Fe3Si [Fm-3m]
functional: mBEEF
electronic DOS in a window of about ±0.4 eV centered on the Fermi energy: 0.736 states/eV per atom
spin polarisation near the Fermi level: -15.74 %

In2O3(11-20) surface [R-3], 5.5 Å film
functional: DFT-LDA
valence band maximum below the vacuum level: 6.81 eV
observed: In2O3 (Ia-3): ionisation energy = 8.15 eV

BiCa, (10-10) surface slab, about 13 Å thick
functional: rVV10
remark: doubtful
WF: 2.98 eV

AuNbRu(100) surface [Cmcm], 9.2 Å film
functional: HSE06 hybrid DFT
WF: 4.00 eV

FeV2W [Fm-3m], neutral W-on-Fe antisite (W_Fe), 32-atom cell
functional: HSE06 hybrid DFT
electronic DOS in a window of about ±0.4 eV centered on the Fermi energy: 0.348 states/eV per atom

MgSe2Te6Zn7 [Cm], substitutional In impurity at the Zn site (In_Zn) (site 6 of 7), 1 in 14
functional: rMS-RPBEl
remark: doubtful: it includes the strain energy of another functional's geometry
substitutional energy: 1.05 eV

BGaIn4P6 [Cm]
functional: HSE06 hybrid DFT
calculated energy gap: 1.07 eV

BaPdSn [P2_13], neutral H at an interstitial site (H_i), 24-atom cell, from the pure elements
functional: vdW-DF3-opt2
remark: doubtful: it includes the strain energy of another functional's geometry
E_f: -0.15 eV

Ag3Sn [I4/mmm]
functional: PET-MAD-S 1.6 (machine-learned potential)
heat of formation: 0.04 eV/atom
observed: Ag3Sn (Pmmn): formation enthalpy = -18.76 kJ/mol (298.15 K, solid-state EMF at 327-427 K)

N3TaZr [Pnma]
functional: PET-MAD-S 1.6 (machine-learned potential)
heat of formation: -1.53 eV/atom

AgNi2Pd6Sn3 [C2/m]
functional: DFT (PBEsol)
remark: doubtful: the average over energy may be far from the value at the Fermi level itself, and can even change the other way
electronic DOS in a window of about ±0.4 eV centered on the Fermi energy: 0.357 states/eV per atom

As2GaSe3Y6 [C2/m]
functional: r2SCAN meta-GGA
lattice constant a: 18.01 Å
cell parameter along the b axis: 4.069 Å
c-axis length: 8.309 Å